As measured, unstrained NbRh3 (Pm-3m) has a volume of 14.34 Å³/atom (diffraction).
Task: estimate the r2SCAN+SOC result for NbRh3 (Pm-3m, no. 221) (-3% biaxial strain in the (111) plane).
Answer: volume per atom 13.8 Å³ per atom

Q: What does PET-MAD-S 1.6 (machine-learned potential) give for CsRbK2BeAs2 (R3m)?
A: The volume per atom is 37.7 Å³ per atom.

Task: estimate the HSE06 result for HgSSeZn (Cc, no. 9).
Answer: volume per atom 24.3 Å³ per atom

Q: What does vdW-DF3-opt2 give for GeIn2PbTe2 (Cm, no. 8) (+3% biaxial strain in the (001) plane)?
A: The volume per atom is 36.2 Å³ per atom.